Computed values

KBO2 (R-3c, no. 167)
functional: PET-MAD (a learned potential that was trained on r2SCAN), at its own relaxed structure and not DFT's
E_form: -2.48 eV atom⁻¹
lab value: formation enthalpy = -981.6 kJ/mol (298.15 K)

half-Heusler DyNiSb
functional: optB86b-vdW
cell length a: 6.304 Å
lab value: a = 6.308 Å (diffraction)

rutile FeF2 (P42/mnm)
functional: OFR2
remark: in its own antiferromagnetic order
magnetic moment per atom: 0.00 μ_B/atom
lab value: FeF2 (amorphous): saturation moment per atom = 1.3 μB (film, approximate; saturated at high field, below 21 K, magnetization)

NaCl-type YS
functional: r2SCAN+D3
longitudinal elastic wave velocity: 5.95 km/s
transverse speed of sound: 3.22 km/s
Debye characteristic temperature: 367 K
lab value: longitudinal speed of sound = 5794 m/s, or 5.794 km/s (NaCl type, polycrystal), transverse speed of sound = 3.181 km/s (NaCl type, polycrystal), Debye temperature = 358 K (single crystal, calorimetric, low-temperature specific heat)

CaCl2-type CaBr2 (Pnnm)
functional: revPBE
E_form: -2.02 eV atom⁻¹
lab value: formation enthalpy = -682.8 kJ/mol

CdTe
functional: HSE06+D3
elastic stiffness c33: 56.9 GPa
elastic stiffness c44: 20.6 GPa
elastic stiffness c66: 20.6 GPa
lab value: C44 = 20.4 GPa (cubic)

scheelite-type HfGeO4
functional: r2SCAN0
computed min. direct gap: 7.75 eV

A15 Zr3Au
functional: r²SCAN
E_form: -0.38 eV atom⁻¹

BeTe (F-43m)
functional: HSE06+D3
elastic stiffness c33: 112 GPa
elastic stiffness c44: 58.9 GPa
elastic stiffness c66: 58.9 GPa

ZrO2 (P42/nmc)
functional: HSE06
volume per atom: 11.2 Å^3/atom
lab value: volume = 11.13 Å³/atom (diffraction)

gurimite (Ba3V2O8)
functional: PBE+U
computed min. direct gap: 3.92 eV
lab value: optical gap = 4.0 eV (rhombohedral, fundamental absorption boundary, optical absorption)

V2AlC MAX phase (P63/mmc)
functional: PBE0
Debye characteristic temperature: 786 K
lab value: Debye temperature = 696 K (polycrystal, from elastic constants, ultrasonic speeds of sound)

Bi2Mo3O12 (P2_1/c, no. 14)
functional: BEEF-vdW
remark: it relaxed far from the starting structure
cell length a: 7.613 Å
length of lattice vector b: 12.198 Å
lattice parameter c: 11.947 Å
angle β between lattice vectors a and c: 108.55 °

chalcopyrite LiInTe2 (I-42d)
functional: optB88-vdW
E_form: -0.64 eV atom⁻¹

TlBiTe2 (R-3m)
functional: r2SCANh
cell length a: 4.544 Å
lattice parameter c: 23.870 Å
lab value: a = 4.526, c = 23.116 Å (CsCl2I type)

fluorapatite (Ca5(PO4)3F)
functional: RPBE
E_form: -2.82 eV atom⁻¹
lab value: formation enthalpy = -3.3916 eV/atom (apatite, 298.15 K)

CuSCN (Pbca)
functional: revPBE+D3
volume per atom: 15.6 Å^3/atom
lab value: volume = 16.53 Å³/atom (diffraction)

K2Mg(CO3)2 (R-3m, no. 166)
functional: r²SCAN
bulk modulus K: 64 GPa
lab value: bulk modulus = 57 GPa (single crystal, synchrotron single-crystal XRD in a diamond-anvil cell)

α-Dy2S3
functional: MS2
volume per atom: 21.1 Å^3/atom
lab value: volume = 21.38 Å³/atom (diffraction)

Hg7InS6Cl5 (P-1)
functional: HSE06, corrected for spin-orbit coupling
computed min. direct gap: 2.59 eV

fluorite-type LuH2 (Fm-3m)
functional: r2SCAN+D3
E_form: -0.80 eV atom⁻¹
lab value: formation enthalpy = -208 kJ/mol

Pb4FeSb6S14 (P2_1/c, no. 14)
functional: RPBE
remark: it relaxed far from the starting structure; in its own antiferromagnetic order
magnetic moment per atom: 0.00 μ_B/atom

AlB2-type MnB2 (P6/mmm, no. 191)
functional: rev-vdW-DF2
volume per atom: 7.6 Å^3/atom
lab value: volume = 7.92 Å³/atom (diffraction)

CaAl4O7 (C2/c)
functional: RPBE
E_form: -2.88 eV atom⁻¹
lab value: formation enthalpy = -4004 kJ/mol (298 K)

SrGa2S4 (Fddd, no. 70)
functional: B3LYP
E_form: -1.36 eV atom⁻¹

antifluorite Be2C
functional: optB86b-vdW
volume per atom: 6.7 Å^3/atom
lab value: volume = 6.77 Å³/atom (diffraction)

pyrite-type NiS2 (Pa-3)
functional: r²SCAN
E_form: -0.43 eV atom⁻¹
lab value: formation enthalpy = -131.4 kJ/mol (298 K)

TlAgSe2 (P-31m)
functional: revTPSS
cell length a: 10.237 Å
lattice parameter c: 7.379 Å
lab value: a = 9.7, c = 8.25 Å (diffraction)

Heusler Ni2TiGa (Fm-3m, no. 225)
functional: LDA
volume per atom: 11.9 Å^3/atom
lab value: volume = 12.71 Å³/atom (diffraction)

Pb2(VO)3(SeO3)5 (Pnma, no. 62)
functional: r2SCANh
volume per atom: 14.7 Å^3/atom
lab value: volume = 14.74 Å³/atom (293 K, diffraction)

RbTbSe2 (R-3m, no. 166)
functional: PBEsol
E_form: -1.74 eV atom⁻¹

CuP2 (P2_1/c, no. 14)
functional: r2SCAN0
volume per atom: 16.1 Å^3/atom
lab value: volume = 16.14 Å³/atom (diffraction)